Ti2AlC MAX phase [P63/mmc]
functional: revTPSS
aggregate shear modulus: 122 GPa
polycrystalline Young's modulus E: 286 GPa
isotropic Poisson's ratio: 0.174
elastic stiffness coefficient c11: 320 GPa
elastic stiffness coefficient c12: 65.0 GPa
elastic stiffness coefficient c13: 65.1 GPa
lab value: shear modulus = 118 GPa, Young's modulus = 278 GPa (polycrystal, resonant ultrasound spectroscopy), Poisson's ratio = 0.19